Computed values

MgTaNbO6 (P-421m), neutral Nb-on-Ta antisite, 36-atom cell, from the pure elements
functional: GGA-PBE
remark: doubtful: it includes the strain energy of another functional's geometry
defect formation energy: 0.53 eV

CrMoN2 (P63/mmc)
functional: GGA-PBEsol
lattice constant a: 2.784 Å
lattice constant c: 10.63 Å

Rb5H4Cl (001) surface (I4/mmm), 12.4 Å thick film
functional: DFT-LDA
remark: doubtful: it includes the strain energy of another functional's geometry
surface energy: 0.14 J/m2

ordered ZnS0.5Se0.5 (010) surface (Pmc21), 6.8 Å thick film
functional: DFT-LDA
computed smallest direct gap: 2.014 eV

Sn2PtS4Se2, P substituting for Se in a sheet, 1 in 6
functional: RPBE
remark: doubtful: it includes the strain energy of another functional's geometry
substitution energy: 1.06 eV

scheelite-type calcium selenate (001) surface, 11.6 Å thick film
functional: GGA-PBEsol
mean distance to the nearest neighbour: 1.785 Å
distance between the film's outermost nuclei: 10.58 Å
shortest distance between two atoms: 1.654 Å

HfPbSi4N8 (R3m)
functional: DFT-LDA
remark: doubtful: the gap is so narrow that the bands may be inverted
mean electron mass: 0.22 m_e

gallium sesquisulfide (11-20) surface (R-3c), 12.4 Å thick film
functional: HSE06@PBE
electron affinity: 5.05 eV

ordered Hf0.5Zr2.5SiO8 (I-4m2)
functional: GGA-PBEsol
remark: doubtful
hole mass (harmonic mean over directions): 2.784 m_e

Heusler TiFe2Sn (Fm-3m)
functional: GGA-PBEsol
volume: 13.2 Å³/atom
experiment: volume = 14.01 Å³/atom (diffraction)

ordered ZnS0.25Se0.25Te0.5 (P3m1), neutral S-on-Te antisite defect (site 2 of 2), 32-atom supercell
functional: GGA-PBE
mean outward shift of the defect site's first shell of neighbours: -0.202 Å
largest shift of a host atom: 0.222 Å

ordered Mg0.5Zn0.5Te0.25Se0.75 (R3m)
functional: GGA-PBEsol
elastic constant C33: 92.59 GPa
elastic constant C44: 14.91 GPa
highest zone-centre vibration of the computed cell: 332.5 cm⁻¹
Poisson's ratio (Hill average): 0.334
longitudinal speed of sound in a polycrystal: 4.139 km/s
transverse speed of sound in a polycrystal: 2.067 km/s

BaHfAl4 (R3m), under +1% of biaxial strain in the (111) plane
functional: GGA-PBE
lattice constant a: 5.703 Å
lattice constant c: 13.66 Å

RbNaTiF6 (F-43m), (110) surface, 9.0 Å film
functional: HSE06 hybrid DFT
computed band gap: 6.33 eV

NiGe, (100) film, about 8 Å thick, with Si for the outermost Ge
functional: GGA-PBE
work function: 4.80 eV

KAuS (Cmcm), (100) surface, 6.3 Å film
functional: HSE06@PBE
ionization energy: 5.26 eV

NiCuAl2 (P4/mmm), neutral Cu vacancy defect, 32-atom supercell
functional: PW91
density of states within about 0.4 eV of the Fermi level: 0.268 states/eV per atom

ordered W0.5Mo0.5S0.5Se1.5 (P3m1), neutral Se vacancy defect (site 3 of 3), 24-atom supercell
functional: GFN1-xTB (tight binding)
computed gap between filled and empty levels: 0.170 eV

ordered Zr0.5Ti0.5O2 (Cmmm)
functional: MACE-MPA-0 (machine-learned potential)
volume: 12.0 Å³/atom

WC-type tantalum arsenide (11-20) surface, 8.4 Å thick film
functional: GGA-PBE
remark: doubtful: it includes the strain energy of another functional's geometry
surface energy: 1.97 J/m2

MgLu, (11-20) surface slab, thickness: approx. 10 Å
functional: PW91
density of states within about 0.2 eV of the Fermi level: 1.385 states/eV per atom

PbMnCl2I2 (P2/m)
functional: PBE+D3(BJ)
net moment: 0.83 μB/atom

Ti3CN2 (Immm)
functional: PET-OMAD-S (machine-learned potential)
transverse speed of sound in a polycrystal: 5.866 km/s
elastic Debye temperature: 914.0 K

GaAl5Sb6 (P3m1)
functional: SCAN
computed widest gap near the Fermi level: 0.771 eV
computed gap between filled and empty levels: 0.771 eV